DFT-r2SCAN gives HgMg<sub>5</sub>O<sub>6</sub> (#12) a ΔE<sub>f</sub> of -2.48 eV per atom.
DFT-r2SCAN predicts that ReGe (#198) has a ΔE<sub>f</sub> of 0.15 eV per atom.
SevenNet-l3i5 (machine-learned potential) predicts that BaSrCo4P8 (P4/mmm) has an atomic volume of 17.1 Å³/atom.
r2SCAN+D3(BJ) gives HfSn4S8Se2 (C2/m) (-1.5% biaxial strain in the (001) plane) a theoretical E<sub>gap</sub> of 0.68 eV.
DFT-r2SCAN predicts that InAl<sub>3</sub>Ru<sub>2</sub>Ag (#38) (biaxially strained by +1.2% in the (001) plane) has a largest Ag–ligand distance in the first coordination shell of 3.315 Å and an out-of-plane strain normal to (001) of -1.367 %.
r2SCAN+rVV10 predicts that SnSi4C3Ge2 (Imm2) (-0.5% biaxial strain in the (100) plane) has a mean density of states in a window of roughly ±0.2 eV centred on E<sub>F</sub> of 0.144 states/eV per atom, an energy difference ΔE with respect to the unstrained lattice of 0.371 meV per atom and an average of the two in-plane principal stresses (tension taken as positive) of -0.679 GPa.
DFT-r2SCAN predicts that K2NiF4-type ZrBa<sub>2</sub>O<sub>4</sub> (+3% shear deformation between [001] and [100]) (remark: doubtful) has a CBM effective mass of 0.56 m0.
HSE12s predicts that InAs (#194) has a mean density of states in a window of roughly ±0.2 eV centred on E<sub>F</sub> of 0.298 states/eV per atom and an average v<sub>F</sub> of 8.382 10⁵ m/s.
Measurements on unstrained Bi2Se2Te (alloy, R-3m) find a band gap of 0.25 eV (ARPES at 10-80 K). HSEsol gives tetradymite-type Bi<sub>2</sub>Se<sub>2</sub>Te (ε_[0001] = +1.2%, uniaxial) a theoretical minimum direct band gap of 1.337 eV and a median optical excitation energy of 2.838 eV.
rVV10 predicts that Cl (Pbca) (at 4 GPa) (remark: doubtful: it relaxed to a cell whose proportions differ from the given one's by over 8%) has a hole effective mass (harmonic mean over directions) of 1.532 m0.
PET-OMat-S (machine-learned potential) predicts that Cu<sub>6</sub>Ni (#148) has an atomic volume of 11.6 Å³/atom.
DFT-PBEsol gives LiBSe<sub>2</sub> (#122) a CBM effective mass of 0.40 m0.
MACE-MPA-0 (machine-learned potential) predicts that GaInCdGeN<sub>4</sub> (#82) (ε_[100] = -2%, uniaxial) has an atomic volume of 13.6 Å³/atom.
DFT-HSE06 predicts that A15 V3Pd (Pm-3n) (+1.5% uniaxial strain along [111], other dimensions held) has a mean density of states in a window of roughly ±0.2 eV centred on E<sub>F</sub> of 1.156 states/eV per atom, an energy difference ΔE with respect to the unstrained lattice of 3.174 meV per atom and an applied uniaxial stress (σ > 0 for tension) of 4.694 GPa.
DFT (LDA) gives Hf4SnS9Se (P3m1) a theoretical E<sub>gap</sub> of 0.34 eV.
BEEF-vdW predicts that Ge<sub>2</sub>SnS<sub>3</sub> (#164) has a stiffness matrix element C44 of 50.57 GPa, a Voigt-Reuss-Hill Poisson ratio ν<sub>VRH</sub> of 0.217, a longitudinal sound speed in the polycrystalline material of 4.873 km s⁻¹, an isotropic aggregate V<sub>S</sub> of 2.930 km s⁻¹ and a Debye temperature from elastic constants of 342.4 K.